Simulation summary

crystal, space group, case, method, result, experiment
cubic La6MgIn, "Fm-3m, No. 225", temperature: 300, "self-consistent phonons (a learned potential corrected by r2SCAN, on DFT's structure as the potential relaxed it when warm)", "lowest static phonon frequency in the supercell at 300 K (SCPH, r2SCAN-corrected potential) 24 cm⁻¹; static ω of the softest cell-doubling phonon (T = 300 K, SCPH, r²SCAN-corrected ML potential) 25 cm⁻¹; lowest static optical phonon frequency at Γ (SCPH, r²SCAN-corrected potential, 300 K) 24 cm⁻¹; anharmonicity measure σ including zero-point motion at 300 K from SCPH with an r2SCAN-corrected potential 0.33; equilibrium volume at 300 K (SCPH, r2SCAN-corrected MLIP) 33.63 A^3/atom; vibrational contribution to the free energy at 300 K by SCPH with an interatomic potential corrected to the r2SCAN level -89.4 meV atom⁻¹", -
tetragonal MgHgSi2As4, "I-4, No. 82", temperature: 300, "self-consistent phonons (a learned potential corrected by r2SCAN+rVV10, on DFT's structure as the potential relaxed it when warm)", "lowest static phonon frequency in the supercell at 300 K (SCPH, r2SCAN-corrected potential) 30 cm⁻¹; static ω of the softest cell-doubling phonon (T = 300 K, SCPH, r²SCAN-corrected ML potential) 32 cm⁻¹; lowest static optical phonon frequency at Γ (SCPH, r²SCAN-corrected potential, 300 K) 44 cm⁻¹; lowest optical ω_static(Γ), if polar (SCPH, 300 K, r2SCAN-corrected MLP) 44 cm⁻¹; lattice anharmonicity σ at 300 K calculated by SCPH with an r2SCAN+rVV10-corrected machine-learning force field 0.22; equilibrium volume at 300 K (SCPH, r2SCAN-corrected MLIP) 23.59 A^3/atom", -
cubic Y3AlO, "Pm-3m, No. 221", temperature: 300, "self-consistent phonons (a learned potential corrected by r2SCAN, on DFT's structure as the potential relaxed it when warm)", "lowest static phonon frequency in the supercell at 300 K (SCPH, r2SCAN-corrected potential) 34 cm⁻¹; static ω of the softest cell-doubling phonon (T = 300 K, SCPH, r²SCAN-corrected ML potential) 34 cm⁻¹; lowest static optical phonon frequency at Γ (SCPH, r²SCAN-corrected potential, 300 K) 147 cm⁻¹; anharmonicity measure σ including zero-point motion at 300 K from SCPH with an r2SCAN-corrected potential 0.17; equilibrium volume at 300 K (SCPH, r2SCAN-corrected MLIP) 21.27 A^3/atom; vibrational contribution to the free energy at 300 K by SCPH with an interatomic potential corrected to the r2SCAN level -10.8 meV atom⁻¹", -
trigonal Ag2Mg5Cd3I18, "P321, No. 150", temperature: 300, "self-consistent phonons (a learned potential corrected by r2SCAN+rVV10, on DFT's structure as the potential relaxed it when warm)", "lowest static phonon frequency in the supercell at 300 K (SCPH, r2SCAN-corrected potential) 16 cm⁻¹; static ω of the softest cell-doubling phonon (T = 300 K, SCPH, r²SCAN-corrected ML potential) 16 cm⁻¹; lowest static optical phonon frequency at Γ (SCPH, r²SCAN-corrected potential, 300 K) 23 cm⁻¹; lowest optical ω_static(Γ), if polar (SCPH, 300 K, r2SCAN-corrected MLP) 23 cm⁻¹; lattice anharmonicity σ at 300 K calculated by SCPH with an r2SCAN+rVV10-corrected machine-learning force field 0.36; vibrational contribution to the free energy at 300 K by SCPH with an interatomic potential corrected to the r2SCAN level -70.3 meV atom⁻¹", -
tetragonal HfNb4C4N, "I4/mmm, No. 139", temperature: 300, "self-consistent phonons (a learned potential corrected by r2SCAN, on DFT's structure as the potential relaxed it when warm)", "lowest static phonon frequency in the supercell at 300 K (SCPH, r2SCAN-corrected potential) 55 cm⁻¹; static ω of the softest cell-doubling phonon (T = 300 K, SCPH, r²SCAN-corrected ML potential) 55 cm⁻¹; lowest static optical phonon frequency at Γ (SCPH, r²SCAN-corrected potential, 300 K) 104 cm⁻¹; anharmonicity measure σ including zero-point motion at 300 K from SCPH with an r2SCAN-corrected potential 0.20; equilibrium volume at 300 K (SCPH, r2SCAN-corrected MLIP) 11.46 A^3/atom; vibrational contribution to the free energy at 300 K by SCPH with an interatomic potential corrected to the r2SCAN level 41.7 meV atom⁻¹", -
cubic CuBe, "P2_13, No. 198", temperature: 300, "self-consistent phonons (a learned potential corrected by r2SCAN, on DFT's structure as the potential relaxed it when warm)", "lowest static phonon frequency in the supercell at 300 K (SCPH, r2SCAN-corrected potential) 67 cm⁻¹; static ω of the softest cell-doubling phonon (T = 300 K, SCPH, r²SCAN-corrected ML potential) 94 cm⁻¹; lowest static optical phonon frequency at Γ (SCPH, r²SCAN-corrected potential, 300 K) 137 cm⁻¹; anharmonicity measure σ including zero-point motion at 300 K from SCPH with an r2SCAN-corrected potential 0.23; equilibrium volume at 300 K (SCPH, r2SCAN-corrected MLIP) 9.95 A^3/atom; vibrational contribution to the free energy at 300 K by SCPH with an interatomic potential corrected to the r2SCAN level 24.2 meV atom⁻¹", CuBe (Pm-3m): volume 9.82 Å³/atom (diffraction)
cubic LiHfPtTl, "F-43m, No. 216", temperature: 300, "self-consistent phonons (a learned potential corrected by r2SCAN+rVV10, on DFT's structure as the potential relaxed it when warm)", "lowest static phonon frequency in the supercell at 300 K (SCPH, r2SCAN-corrected potential) 40 cm⁻¹; static ω of the softest cell-doubling phonon (T = 300 K, SCPH, r²SCAN-corrected ML potential) 55 cm⁻¹; lowest static optical phonon frequency at Γ (SCPH, r²SCAN-corrected potential, 300 K) 122 cm⁻¹; lowest optical ω_static(Γ), if polar (SCPH, 300 K, r2SCAN-corrected MLP) 122 cm⁻¹; lattice anharmonicity σ at 300 K calculated by SCPH with an r2SCAN+rVV10-corrected machine-learning force field 0.17; equilibrium volume at 300 K (SCPH, r2SCAN-corrected MLIP) 17.28 A^3/atom", -
hexagonal KNbS2, "P6_3/mmc, No. 194", temperature: 300, "self-consistent phonons (a learned potential corrected by r2SCAN, on DFT's structure as the potential relaxed it when warm)", "lowest static phonon frequency in the supercell at 300 K (SCPH, r2SCAN-corrected potential) 33 cm⁻¹; static ω of the softest cell-doubling phonon (T = 300 K, SCPH, r²SCAN-corrected ML potential) 33 cm⁻¹; lowest static optical phonon frequency at Γ (SCPH, r²SCAN-corrected potential, 300 K) 50 cm⁻¹; degree of anharmonicity at 300 K (SCPH, machine-learned potential corrected to r2SCAN) 0.17; equilibrium volume at 300 K (SCPH, r2SCAN-corrected MLIP) 20.40 A^3/atom; vibrational contribution to the free energy at 300 K by SCPH with an interatomic potential corrected to the r2SCAN level 4.9 meV atom⁻¹", volume 19.65 Å³/atom (diffraction)
cubic CoAsTe, "P2_13, No. 198", temperature: 300, "self-consistent phonons (a learned potential corrected by r2SCAN+rVV10, on DFT's structure as the potential relaxed it when warm)", "lowest static phonon frequency in the supercell at 300 K (SCPH, r2SCAN-corrected potential) 77 cm⁻¹; static ω of the softest cell-doubling phonon (T = 300 K, SCPH, r²SCAN-corrected ML potential) 79 cm⁻¹; lowest static optical phonon frequency at Γ (SCPH, r²SCAN-corrected potential, 300 K) 113 cm⁻¹; anharmonicity measure σ including zero-point motion at 300 K from SCPH with an r2SCAN-corrected potential 0.15; equilibrium volume at 300 K (SCPH, r2SCAN-corrected MLIP) 17.85 A^3/atom; vibrational contribution to the free energy at 300 K by SCPH with an interatomic potential corrected to the r2SCAN level -6.3 meV atom⁻¹", -
Ca3BeO, Pm-3m, temperature: 300, "self-consistent phonons (a learned potential corrected by r2SCAN, on DFT's structure as the potential relaxed it when warm)", "lowest static phonon frequency in the supercell at 300 K (SCPH, r2SCAN-corrected potential) -20 cm⁻¹; static ω of the softest cell-doubling phonon (T = 300 K, SCPH, r²SCAN-corrected ML potential) -20 cm⁻¹; lowest static optical phonon frequency at Γ (SCPH, r²SCAN-corrected potential, 300 K) 131 cm⁻¹; anharmonicity measure σ including zero-point motion at 300 K from SCPH with an r2SCAN-corrected potential 0.32; equilibrium volume at 300 K (SCPH, r2SCAN-corrected MLIP) 21.95 A^3/atom; anharmonicity measure σ^A at 300 K without zero-point motion (SCPH, r2SCAN-corrected potential) 0.32", -
tetragonal Pd4Cu2AgH3, "I4mm, No. 107", temperature: 300, "self-consistent phonons (a learned potential corrected by r2SCAN+rVV10, on DFT's structure as the potential relaxed it when warm)", "lowest static phonon frequency in the supercell at 300 K (SCPH, r2SCAN-corrected potential) 25 cm⁻¹; static ω of the softest cell-doubling phonon (T = 300 K, SCPH, r²SCAN-corrected ML potential) 25 cm⁻¹; lowest static optical phonon frequency at Γ (SCPH, r²SCAN-corrected potential, 300 K) 46 cm⁻¹; anharmonicity measure σ including zero-point motion at 300 K from SCPH with an r2SCAN-corrected potential 0.50; equilibrium volume at 300 K (SCPH, r2SCAN-corrected MLIP) 10.85 A^3/atom; vibrational contribution to the free energy at 300 K by SCPH with an interatomic potential corrected to the r2SCAN level 8.3 meV atom⁻¹", -
tetragonal TlInSe2, "I4/mcm, No. 140", temperature: 300, "self-consistent phonons (a learned potential corrected by r2SCAN+rVV10, on DFT's structure as the potential relaxed it when warm)", "lowest static phonon frequency in the supercell at 300 K (SCPH, r2SCAN-corrected potential) 15 cm⁻¹; static ω of the softest cell-doubling phonon (T = 300 K, SCPH, r²SCAN-corrected ML potential) 16 cm⁻¹; lowest static optical phonon frequency at Γ (SCPH, r²SCAN-corrected potential, 300 K) 23 cm⁻¹; lowest optical ω_static(Γ), if polar (SCPH, 300 K, r2SCAN-corrected MLP) 23 cm⁻¹; lattice anharmonicity σ at 300 K calculated by SCPH with an r2SCAN+rVV10-corrected machine-learning force field 0.25; vibrational contribution to the free energy at 300 K by SCPH with an interatomic potential corrected to the r2SCAN level -69.2 meV atom⁻¹", -